First-principles data

MACE-MPA-0 (machine-learned potential) predicts that lead titanate (Amm2) has an average volume per atom of 13.1 Å³ per atom. As measured, PbTiO3 (P4mm) has a volume of 12.68 Å³/atom (298 K, diffraction).
DFT-PBEsol predicts that Ga1 Sc2 (P63/mmc) has an average volume per atom of 19.7 Å³ per atom.
DFT-PBEsol gives Zr2Ti3N5 (R-3m) (at 6 GPa) an average volume per atom of 10.1 Å³ per atom.
DFT-PBE predicts that CsInTi2O6 (I-42m) (at 4 GPa) has an average volume per atom of 12.2 Å³ per atom.
PET-OMat-S (machine-learned potential) gives Sr2HfMnO6 (P4/mmm) (+2.4% biaxial strain in the (001) plane) (remark: not the ground state) an average volume per atom of 13.6 Å³ per atom.
DFT (LDA) predicts that Ba2ZrSnO6 (P4/mmm) (+1.2% biaxial strain in the (001) plane) has an average volume per atom of 14.4 Å³ per atom.
PET-MAD-S 1.6 (machine-learned potential) predicts that thallium cadmium triiodide (Cmcm) has an average volume per atom of 37.2 Å³ per atom.
MACE-MPA-0+D3(BJ) (machine-learned potential) predicts that Al2 Ga1 In1 N4 (P-42m) (under an applied pressure of 7.5 GPa) has an average volume per atom of 11.4 Å³ per atom.
DFT-PBEsol gives VPtTe4 (P2/m) (-2.4% biaxial strain in the (001) plane) an average volume per atom of 24.3 Å³ per atom.
DFT-r2SCAN predicts that In5AlAs4N2 (Pmm2) has an average volume per atom of 22.3 Å³ per atom.
DFT-PBEsol gives ordered Ga0.5Al0.5P (P-4m2) an average volume per atom of 20.3 Å³ per atom.
PET-OMat-S (machine-learned potential) gives strontium bromide iodide (P4/nmm) an average volume per atom of 39.2 Å³ per atom.
SevenNet-0 (machine-learned potential) predicts that Bi2 Ga1 In1 S6 (P-6m2) (uniaxially strained by +3% along [0001]) has an average volume per atom of 25.5 Å³ per atom.
vdW-DF-cx gives ordered Zr0.5Ti0.5N (P4/mmm) an average volume per atom of 10.8 Å³ per atom.
DFT-PBE gives Co1 Ru3 (P-6m2) (remark: doubtful) an average volume per atom of 13.1 Å³ per atom.
DFT-PBEsol gives orthorhombic La-123 (ε_biax = +1.6% in the (001) plane) an average volume per atom of 13.7 Å³ per atom.
DFT-r2SCAN gives nickel germanide (Pm-3m) an average volume per atom of 12.7 Å³ per atom. As measured, NiGe (Pnma) has a volume of 13.40 Å³/atom (diffraction).
DFT-PBEsol gives B2 N1 P1 (P3m1) (uniaxially strained by +1% along [1-100]) an average volume per atom of 8.8 Å³ per atom.
PET-OMat-S+D3(BJ) (machine-learned potential) predicts that Al1 As1 B1 N1 (P-6m2) has an average volume per atom of 15.4 Å³ per atom.
EAM (force field) gives B2 CoFe (Pm-3m) an average volume per atom of 11.4 Å³ per atom. Experimentally, it has a volume of 11.66 Å³/atom (diffraction).
DFT-PBE gives NbWO5 (Amm2) (+1.2% biaxial strain in the (001) plane) an average volume per atom of 14.0 Å³ per atom.
DFT-r2SCAN predicts that HfV4C3 (P63/mmc) has an average volume per atom of 11.2 Å³ per atom.
LDA+SOC gives CdI2-type tin diselenide an average volume per atom of 24.7 Å³ per atom. Experiment gives SnSe2 (P-3m1) a volume of 25.64 Å³/atom (diffraction).
DFT-PBE gives HgZnSiS4 (I-4) an average volume per atom of 23.4 Å³ per atom.